{"compound": "PbHg3STe3", "space_group": "R3m", "method": "DFT-PBEsol", "mean atomic volume [Å³/atom]": 34.6}
{"compound": "Y2O3", "space_group": "R-3c, #167", "measured": "Y2O3 (Ia-3): volume = 15.07 Å³/atom (298 K, diffraction)", "method": "SevenNet-0 (machine-learned potential)", "mean atomic volume [Å³/atom]": 15.0}
{"compound": "Ge2Bi2S5", "space_group": "P-3m1, #164", "system": "P-3m1 order with 14% unlike pairs", "method": "r2SCAN+rVV10", "mean atomic volume [Å³/atom]": 23.6}
{"compound": "SrPdSn2", "space_group": "Pnma, #62", "method": "DFT-PBEsol", "mean atomic volume [Å³/atom]": 24.3}
{"compound": "Br", "space_group": "Immm, #71", "measured": "Br (Cmce): volume = 32.99 Å³/atom (170 K, diffraction)", "method": "rev-vdW-DF2", "mean atomic volume [Å³/atom]": 29.9}
{"compound": "In4Bi3Sb", "space_group": "I4mm", "method": "DFT (LDA)", "mean atomic volume [Å³/atom]": 27.9}
{"compound": "Ru2RhNi2Al5", "space_group": "R-3m, #166", "method": "DFT-r2SCAN", "mean atomic volume [Å³/atom]": 12.7}
{"compound": "Ir2Rh3Ag", "space_group": "P3m1", "system": "-1.5% uniaxial strain along [0001]", "method": "PET-MAD-S 1.6 (machine-learned potential)", "mean atomic volume [Å³/atom]": 14.4}
{"compound": "ZrCoGe", "space_group": "Pnma, #62", "system": "-1% uniaxial strain along [010]", "method": "DFT-PBEsol", "mean atomic volume [Å³/atom]": 15.0}
{"compound": "Ga3AlN3P", "space_group": "R3m, #160", "system": "Cm order with 50% unlike pairs", "method": "MACE-MPA-0+D3(BJ) (machine-learned potential)", "mean atomic volume [Å³/atom]": 13.1}
{"compound": "LuRuZn4", "space_group": "F-43m", "method": "OFR2", "mean atomic volume [Å³/atom]": 14.7}
{"compound": "TiNbCo4", "space_group": "F-43m, #216", "method": "MACE-MPA-0 (machine-learned potential)", "mean atomic volume [Å³/atom]": 12.7}
{"compound": "Bi2SbGaS6", "space_group": "R3m, #160", "method": "HSE06+D3(BJ)", "mean atomic volume [Å³/atom]": 22.5}
{"compound": "BiSF", "space_group": "Pnma, #62", "method": "BEEF-vdW", "mean atomic volume [Å³/atom]": 20.5}
{"compound": "CoNi2Sb8", "space_group": "P-1", "method": "DFT (LDA)", "mean atomic volume [Å³/atom]": 21.5}
{"compound": "Sc2W2BC2", "space_group": "P1, #1", "method": "DFT-r2SCAN", "mean atomic volume [Å³/atom]": 13.4}
{"compound": "LiBaPb3B3N6", "space_group": "R-3m", "method": "DFT-HSE06", "mean atomic volume [Å³/atom]": 15.5}
{"compound": "Hf2Sn3S6Se4", "space_group": "P3m1, #156", "system": "at 3 GPa", "method": "PET-MAD-S 1.6+D3(BJ) (machine-learned potential)", "mean atomic volume [Å³/atom]": 22.2}
{"compound": "BiAs2Te3", "space_group": "P-3m1, #164", "method": "SCAN+rVV10", "mean atomic volume [Å³/atom]": 28.2}
{"compound": "CoNi2InSb", "space_group": "P-6m2, #187", "method": "MACE-MPA-0 (machine-learned potential)", "mean atomic volume [Å³/atom]": 15.6}
{"compound": "AgSnSb", "space_group": "P3m1, #156", "system": "-0.5% biaxial strain in the (0001) plane", "method": "PET-OMAD-S (machine-learned potential)", "mean atomic volume [Å³/atom]": 24.3}
{"compound": "SrGaTaO5", "space_group": "C2/c, #15", "system": "+0.75% uniaxial strain along [010]", "method": "PET-OMat-S (machine-learned potential)", "mean atomic volume [Å³/atom]": 14.2}
{"compound": "Nb5W2", "space_group": "R-3m, #166", "method": "DFT-PBEsol", "mean atomic volume [Å³/atom]": 16.9}
{"compound": "Ta2SnO6", "space_group": "C2/m, #12", "measured": "Ta2SnO6 (Cc): volume = 12.85 Å³/atom (diffraction)", "method": "DFT-PBEsol", "mean atomic volume [Å³/atom]": 14.4}